DFT results

Li4Cl3Br (space group Cmmm), -1% uniaxial strain along [100]
functional: DFT-LDA
calculated smallest direct gap: 5.156 eV

beryllium cadmium zinc telluride (BeCd4Zn3Te8) (space group #6), (100)-plane biaxial strain: -1%
functional: DFT-LDA
calculated smallest direct gap: 0.947 eV

PbZn3Se2Te2 (space group #8), (010)-plane biaxial strain: -2.4%
functional: HSE06@PBE
calculated smallest direct gap: 1.992 eV

ZrGe5N8 (space group #166)
functional: DFT (PBEsol)
calculated smallest direct gap: 0.833 eV

B20 RuGe
functional: DFT (r2SCAN)
calculated smallest direct gap: 0.309 eV
expt.: band gap = 0.15 eV (B20 cubic, ceramic, electrical resistivity)

tin magnesium oxide (SnMgO2) (space group #99), at 6 gigapascals
functional: DFT-LDA
calculated smallest direct gap: 1.608 eV

SbBN2 (space group #12)
functional: B3LYP
calculated smallest direct gap: 1.834 eV

InAlN2 (space group P3m1), at 20 GPa
functional: GW (G0W0 from PBE)
calculated smallest direct gap: 2.309 eV
expt.: Al0.5In0.5N (alloy, wurtzite, P63mc): optical gap = 2.56 eV (film, sputtered on sapphire, degenerate n-type 10^20-10^21 cm-3, Burstein-Moss shifted)

β-indium monoselenide
functional: LDA (VWN)
calculated smallest direct gap: 0.147 eV
expt.: band gap = 1.34 eV (12 K, photoluminescence)

GeSi3O8 (space group #71), (001)-plane biaxial strain: -1.5%
functional: DFT (PBE)
calculated smallest direct gap: 3.393 eV

lutetium niobate (space group #4)
functional: DFT (r2SCAN)
calculated smallest direct gap: 3.205 eV

gallium aluminum arsenide (GaAlAs2) (space group #8), (100)-plane biaxial strain: +0.8%
functional: WC
calculated smallest direct gap: 0.957 eV

α-lithium oxide, at 16 gigapascals
functional: HSE06@PBE
calculated smallest direct gap: 8.283 eV

Cd2AsBr (space group #156), in the unit cell of Cd2AsI
functional: PBEsol0
calculated smallest direct gap: 0.615 eV

indium scandium lanthanum oxide (In2ScLaO6) (space group #187)
functional: hybrid DFT (HSE06)
calculated smallest direct gap: 3.012 eV

Sr2HfPbO6 (space group P4/m)
functional: HSE06@PBE
calculated smallest direct gap: 3.047 eV

CuPt-ordered InGaP2 (space group #160), +1.5% strain applied along the [0001] axis
functional: GW (G0W0 from PBE)
calculated smallest direct gap: 1.391 eV
expt.: unstrained InGaP2 (CuPt-ordered, R3m): band gap = 1.8 eV (298 K, approximate, spontaneously ordered sample)

Ga2TeS (space group #69)
functional: hybrid DFT (HSE06)
calculated smallest direct gap: 0.304 eV

tungsten molybdenum oxide (WMoO6) (space group #103), (001)-plane biaxial strain: +1%
functional: DFT (PBE)
calculated smallest direct gap: 0.562 eV

silica (space group #46), (001)-plane biaxial strain: +1.5%
functional: PBE0@PBE
calculated smallest direct gap: 8.386 eV
expt.: unstrained SiO2 (P42/mnm): optical gap = 8.75 eV (single crystal, 290 K, optical absorption threshold)

KBe2BO3F2 (space group R32), at 20 GPa
functional: GW (G0W0 from PBE)
calculated smallest direct gap: 12.11 eV
expt.: KBe2BO3F2 (R32) at ambient pressure: optical gap = 8.43 eV (UV absorption edge)

lithium tantalum sulfide (Li7TaS6) (space group #146)
functional: HSE06@PBE
calculated smallest direct gap: 2.388 eV

gallium phosphide (space group #186), in the unit cell of GaAs
functional: hybrid DFT (HSE06)
calculated smallest direct gap: 1.825 eV
expt.: GaP (wurtzite, P63mc): band gap = 2.13 eV (nanostructure, 4 K)

ScPb2NbO6 (space group Amm2), -0.5% biaxial strain in the (001) plane
functional: MS2
calculated smallest direct gap: 2.877 eV
expt.: unstrained ScPb2NbO6 (alloy, Pm-3m): band gap = 3.2 eV (optical absorption edge)